At the PET-MAD-S 1.6 (machine-learned potential) level, intermetallic Rh2PtCu3 in #38 (+6.75% shear deformation between [100] and [010]) shows an energy relative to the unstrained structure of 20.45 meV/atom and a shear stress τ of 7.488 GPa. At the TPSS level, Al4N3P in #6 (+1.5% (001) biaxial strain) shows an atomic volume of 12.9 A^3/atom. According to DFT-PBEsol, ordered Cd0.8Mg0.2Se0.4Te0.6 in #44 has a lowest zone-center optical phonon frequency (negative if imaginary) of 28.21 1/cm. According to DFT (r2SCAN), trigonal silver fulminate (AgNCO) in #148 (pressure: 12 GPa) (remark: without LO-TO splitting) has a highest optical phonon frequency at Γ of 2239 1/cm. At the DFT-PBEsol level, the rubidium barium antimonide RbBaSb in #129 (remark: doubtful) shows a static dielectric constant of 9.8. According to PET-OMat-S (machine-learned potential), PtCd5 in P-6m2 has a B0 of 52 GPa. According to DFT-PBEsol, Rb2NaAuO in P4/mmm (remark: doubtful) has a hole conductivity effective mass (directional harmonic mean) of 1.315 mₑ. According to hybrid DFT (HSE06), HfZrTaN3 in C2/c has an E_form of -1.52 eV/atom. At the MACE-MPA-0 (machine-learned potential) level, intermetallic CaLaRhCo in #38 (remark: doubtful: it relaxed to a cell whose proportions differ from the given one's by over 8%) shows a B0 of 51 GPa. According to DFT (r2SCAN), the hafnium indium nitride Hf2In2N in #166 (pressure: 8 GPa) (remark: without LO-TO splitting) has a highest optical phonon frequency at Γ of 564 1/cm. At the HISS+SOC level, D022 tantalum trialuminide shows an average DOS within approximately ±0.2 eV of the Fermi level of 0.101 states/eV per atom. At the DFT (r2SCAN) level, KAsS2 in #164 shows an atomic volume of 23.1 A^3/atom. At the HSE06+D3(BJ) level, Nb3SnS8 in P-3m1 shows a B0 of 42 GPa. According to DFT-PBEsol, K2PdF6 (potassium hexafluoropalladate(IV)) in #164 has a static dielectric constant of 7.7. At the DFT (r2SCAN) level, intermetallic TaPt in #63 (+3% (010) biaxial strain) (remark: without LO-TO splitting) shows a highest optical phonon frequency at Γ of 164 1/cm. According to HISS+SOC, intermetallic Pt3Zn in #139 has an average DOS within approximately ±0.2 eV of the Fermi level of 0.625 states/eV per atom and an average Fermi velocity of 3.119 10⁵ m/s. According to DFT (LDA), Pb3C2Ge in #44 has a lowest zone-center optical phonon frequency (negative if imaginary) of 46.93 1/cm. According to DSH, Rb3LuBr6 in R-3 has a computed minimum direct band gap of 7.606 eV. According to hybrid DFT (HSE06), intermetallic Ca2Rh3Ni in #166 has an average DOS within approximately ±0.2 eV of the Fermi level of 0.569 states/eV per atom, a polycrystalline shear modulus in the Voigt-Reuss-Hill approximation of 55.09 GPa, an E_Hill of 144.2 GPa, a second-order elastic constant C11 of 211.9 GPa, a second-order elastic constant C12 of 98.44 GPa and a second-order elastic constant C13 of 77.41 GPa. At the DFT (r2SCAN) level, the tungsten copper selenide WCuSe2 in #186 shows an atomic volume of 17.9 A^3/atom. At the r2SCAN+D3(BJ) level, the calcium cadmium vanadium oxide CaCdVO4 in #8 (remark: doubtful: it includes the strain energy of another functional's geometry) shows an E_form of -2.29 eV/atom. At the hybrid DFT (HSE06) level, GaTaO4 (gallium tantalate) in #30 shows an E_form of -2.51 eV/atom. According to hybrid DFT (HSE06), intermetallic MgAgIn in #216 has an average DOS within approximately ±0.2 eV of the Fermi level of 0.338 states/eV per atom and an average Fermi velocity of 13.29 10⁵ m/s. At the HSE03 level, CdIn2S4 (cadmium indium sulfide) in #111 shows an atomic volume of 26.3 A^3/atom. In experiments on CdIn2S4 (Fd-3m), the volume is 22.48 Å³/atom (diffraction).